Within DFT (PBEsol), Ta3CN2 [Amm2] (ε = +2.25% along [010], all other strain components zero) is found to have a ⟨dNN⟩ of 2.094 Å, a distance from nitrogen to the closest atom in its first coordination shell of 2.041 Å and a maximum first-shell bond length around nitrogen of 2.205 Å.
Within MACE-MPA-0 (machine-learned potential), Co2PdNi [R-3m] ((0001) biaxial strain, ε = -2%) is found to have an atomic volume of 12.0 Å³ per atom.
Within GFN1-xTB (tight binding), zinc-blende boron arsenide ((001)-plane biaxial strain: -2.4%, cell clamped out of plane) is found to have a strain-induced change in total energy of 19.16 meV per atom and a mean in-plane stress (negative in compression) of -10.38 GPa.
Within MACE-MPA-0+D3(BJ) (machine-learned potential), beta-Y2Si2O7 [C2/m] (+0.8% biaxial strain in the (100) plane) is found to have a strain-induced change in total energy of 0.937 meV per atom and a mean in-plane stress (negative in compression) of 1.416 GPa.
Within WC, Co7Ni [Pmm2] (+1.5% biaxial strain in the (001) plane) is found to have an electronic density of states near the Fermi level (within about 0.2 eV) of 0.884 states/eV per atom, a spin polarization near the Fermi level of -63.31 % and a maximum local spin moment of 1.696 Bohr magnetons.
B1 lead sulphide (uniaxially strained by +1.2% along [001]) was studied in revPBE, where its atomic volume equals 28.2 Å³ per atom. In the lab, unstrained PbS (Fm-3m) shows a volume of 25.98 Å³/atom (200 K, diffraction).
Within DFT (PBE), In3GaN4 [Pm] ((001) biaxial strain, ε = -2%) is found to have a strain-induced change in total energy of 8.787 meV per atom and a mean in-plane stress (negative in compression) of -4.756 GPa.
CaCd2S3 [Cmmm] was studied in PET-MAD-S 1.6 (machine-learned potential), where its atomic volume equals 24.3 Å³ per atom.
BiScO3 (bismuth scandate) [R-3c] was studied in DFT (PBE), where its formation energy equals -2.26 eV atom⁻¹.
NiGa2S2Se2 [C2] was studied in DFT (PBE), where its net magnetization equals 0.28 Bohr magnetons per atom.
Within MACE-MPA-0 (machine-learned potential), Ga3B3N5As [Cm] is found to have a bulk modulus K of 90 GPa.
LuY2O4Cl [P4/mmm] was studied in DFT (PBEsol), where its reciprocal of the direction-averaged inverse hole effective mass equals 1.145 m_0.